Computed values

DFT-HSE06 run on SrBiO2(NO3) (Cm, No. 8) finished: theoretical band gap = 3.27 eV
DFT-r2SCAN run on K2Pd3NpS6 (Fmmm, No. 69) finished: theoretical band gap = 0.93 eV
DFT-HSE06 run on K3GdCl6 (P2_1/c, No. 14) finished: theoretical band gap = 6.61 eV
DFT-r2SCAN run on PaSc2Os3 (P-3m1) finished: theoretical band gap = 0.00 eV
DFT-r2SCAN run on ErCoGa (Pnma, No. 62) (remark: 4f levels left out) finished: theoretical band gap = 0.00 eV
DFT-r2SCAN run on Mg8RhBi2 (C2/m, No. 12) finished: theoretical band gap = 0.00 eV
DFT-HSE06 run on SnV2(P2O7)2 (P1, No. 1) finished: theoretical band gap = 3.16 eV
r2SCAN+rVV10 run on Ra2HfSe2S2 (I4/mmm, No. 139) finished: theoretical band gap = 1.05 eV
DFT-r2SCAN run on Sc2Rh4Ir2B (I4/mmm) finished: theoretical band gap = 0.00 eV
DFT-HSE06 run on FeAsS (Pmn21) finished: theoretical band gap = 0.00 eV [experiment: FeAsS (P21/c): band gap 0.78 eV]
DFT-HSE06 run on Ta3SeIBr6 (P3m1) finished: theoretical band gap = 1.52 eV
DFT-HSE06 run on SrFeO2Cl (C2/m) finished: theoretical band gap = 3.66 eV
DFT-HSE06 run on CaNiGe (P4/nmm, No. 129) finished: theoretical band gap = 0.00 eV
DFT-HSE06 run on Li3CaMnN3 (R-3, No. 148) finished: theoretical band gap = 2.75 eV [experiment: band gap 1.19 eV (powder, diffuse reflectance)]
r2SCAN+U+rVV10 run on CsCu2NiBr8 (C2/m) finished: theoretical band gap = 0.00 eV
DFT-r2SCAN run on CaMg11Zn (C2/m, No. 12) finished: theoretical band gap = 0.00 eV